Calculated properties

CuAt in F-43m was studied in HISS, where its theoretical energy gap equals 1.79 eV.
TaPdTe<sub>3</sub>S in No. 156 was studied in BEEF-vdW, where its heat of formation equals -0.21 eV/atom.
litharge (plumbous oxide) was studied in vdW-DF3-opt1, where its theoretical energy gap equals 1.23 eV. As measured, it has a band gap of 1.94 eV (300 K, optical absorption).
zinc fluorotitanate in No. 225 was studied in r2SCAN50, where its theoretical E<sub>g</sub> (direct) equals 10.95 eV.
Within PBEsol, cadmium carbodiimide in No. 166 (under biaxial strain of +1.6% in the (11-20) plane) is found to have a strain energy of 3.858 meV atom⁻¹ and an average in-plane stress (σ<sub>xx</sub> + σ<sub>yy</sub>)/2 (tensile > 0) of 3.020 GPa.
Within LDA, Ti2CuPd5 in I4/mmm (-3.6% biaxial strain in the (001) plane, other dimensions held) is found to have a net spin moment of 0.00 μ_B/atom.
Within HSE06, Rb<sub>2</sub>TaSCl<sub>5</sub> in No. 107 is found to have a theoretical energy gap of 3.47 eV.
AlInN2 in Pmc21 was studied in r2SCAN, where its atomic volume equals 12.8 Å^3/atom.
Ti<sub>5</sub>AlC<sub>2</sub> in No. 187 (in the Zr<sub>5</sub>AlC<sub>2</sub> lattice) was studied in PBEsol, where its density of states N(E) averaged over approximately E<sub>F</sub> ± 0.2 eV equals 0.848 states/eV per atom.
ZnAlAsS in No. 160 (under biaxial strain of -1.2% in the (0001) plane) was studied in PBEsol+D3(BJ), where its strain energy equals 3.189 meV atom⁻¹ and its average in-plane stress (σ<sub>xx</sub> + σ<sub>yy</sub>)/2 (tensile > 0) equals -1.974 GPa.
Ti<sub>2</sub>GaN in No. 166 was studied in HSE06, where its heat of formation equals -1.25 eV/atom.
Within EAM (force field), TiPd<sub>7</sub> in No. 139 ((100) plane strained biaxially by +2.4%, remaining dimensions unchanged) is found to have a minimum optical phonon frequency ω<sub>min</sub> at the Γ point (imaginary modes negative) of 67.85 cm⁻¹.
Within B3PW91, LiTiIrSn in No. 216 (in the LiHfIrSn lattice) is found to have a theoretical energy gap of 2.09 eV.
Within WC, full-Heusler TiCo<sub>2</sub>Ga is found to have a theoretical energy gap of 0.00 eV.
Within AM05, Cu<sub>2</sub>PbSTeSe in No. 4 is found to have a theoretical energy gap of 0.00 eV.
NbCoNiAl in No. 216 (at 6 gigapascals) was studied in PBEsol+DMFT, where its largest long-lived d-shell local moment in the paramagnetic state equals 0.434 Bohr magnetons, its largest instantaneous d-electron local moment equals 1.716 Bohr magnetons and its mass enhancement m*/m equals 1.523.
ordered W<sub>0.75</sub>Mo<sub>0.25</sub>C in No. 25 was studied in PET-OMat-S (machine-learned potential), where its shear modulus (VRH average) equals 254.9 GPa, its polycrystalline Young's modulus (Hill) equals 621.2 GPa, its ν<sub>H</sub> equals 0.219, its polycrystalline P-wave velocity equals 7.187 km/s, its v<sub>t</sub> (polycrystal) equals 4.313 km/s and its Debye temperature derived from elastic moduli equals 647.9 K.
Within HSE06, lead monotelluride in No. 194 (uniaxial strain ε = +1.6% along [11-20]) (remark: without LO-TO splitting) is found to have a highest optical phonon frequency at Γ of 107 cm⁻¹. Experiment gives unstrained PbTe (rocksalt, Fm-3m) a highest zone-centre phonon of 31.46 cm⁻¹ (296 K, inelastic neutron scattering).
BaCaPd<sub>2</sub>O<sub>6</sub> in No. 38 was studied in HSE06 (remark: without LO-TO splitting), where its highest optical phonon frequency at Γ equals 666 cm⁻¹.
Within r2SCAN, Li<sub>2</sub>Sn<sub>2</sub>BrCl<sub>5</sub> in No. 1 (remark: doubtful) is found to have an electron band mass of 0.96 m₀.
TiAs<sub>2</sub>O<sub>6</sub>Cl<sub>2</sub> in No. 147 was studied in r2SCAN+D3(BJ), where its C<sub>33</sub> equals 13.98 GPa, its C<sub>44</sub> equals 6.21 GPa and its ν<sub>H</sub> equals 0.125.
Within HSE06, Y<sub>2</sub>ZnAl in No. 71 is found to have a theoretical energy gap of 0.00 eV.
BaSr<sub>4</sub>Mg in No. 123 was studied in HSE03, where its atomic volume equals 52.2 Å^3/atom.
Y<sub>2</sub>SSe<sub>2</sub> in No. 166 (in the Bi<sub>2</sub>SSe<sub>2</sub> lattice) was studied in HSE06+D3, where its theoretical energy gap equals 2.60 eV.
BeSe in P63/mmc was studied in r2SCAN+rVV10, where its atomic volume equals 14.7 Å^3/atom.
Ta<sub>4</sub>Ti<sub>3</sub> in No. 191 was studied in HSE06, where its density of states N(E) averaged over approximately E<sub>F</sub> ± 0.2 eV equals 0.932 states/eV per atom.
Within MACE-MPA-0 (machine-learned potential), Hg<sub>4</sub>S<sub>2</sub>SeTe in No. 121 is found to have a shear modulus (VRH average) of 12.57 GPa, a polycrystalline Young's modulus (Hill) of 34.20 GPa, a C<sub>11</sub> of 49.37 GPa, a C<sub>12</sub> of 35.49 GPa, a C<sub>13</sub> of 36.23 GPa and a C<sub>33</sub> of 53.53 GPa.
Within r2SCAN, geikielite (magnesium titanium trioxide) in No. 148 (under biaxial strain of +2% in the (11-20) plane) is found to have an atomic volume of 10.5 Å^3/atom. When unstrained MgTiO3 (R-3) is measured, the volume is 10.25 Å³/atom (diffraction).
Mg<sub>2</sub>ScCu<sub>3</sub> in No. 123 (in the Mg<sub>2</sub>ScPd<sub>3</sub> lattice) was studied in HSE06, where its minimum optical phonon frequency ω<sub>min</sub> at the Γ point (imaginary modes negative) equals 91.17 cm⁻¹.
Within revTPSS, ZnHfO<sub>3</sub> in No. 62 is found to have a theoretical energy gap of 2.99 eV.
Ba<sub>3</sub>TiSn<sub>2</sub>O<sub>9</sub> in No. 164 was studied in AM05, where its atomic volume equals 13.6 Å^3/atom.
Within r2SCAN, Mg<sub>3</sub>HfZr<sub>2</sub>N<sub>6</sub> in No. 12 is found to have a relative permittivity ε<sub>r</sub> (electronic contribution, averaged over directions) of 7.525 and a long-wavelength index of refraction (isotropic average) of 2.743.